Calculated properties

HSEsol gives Ti6ZnAl [#200] a softest optical mode frequency at q = 0 (negative if unstable) of 158.1 cm-1.

When CuAlO2 (delafossite 3R, R-3m) is measured, the hole mass is 0.9 m_e (single crystal, in the basal plane, 300 K, ARPES). AM05 gives beta-copper(I) aluminate (remark: doubtful) a hole effective mass m_h* harmonically averaged over directions of 7.944 m_0.

LDA+SOC gives CaScS2 [#123] a calculated bandgap of 0.00 eV.

When AuBr3 (P21/c) at ambient pressure is measured, the volume is 30.66 Å³/atom (diffraction). r2SCAN+D3(BJ)-ATM predicts that AuBr3 [P-1] (at 3 GPa) has an atomic volume of 26.7 Å³ per atom.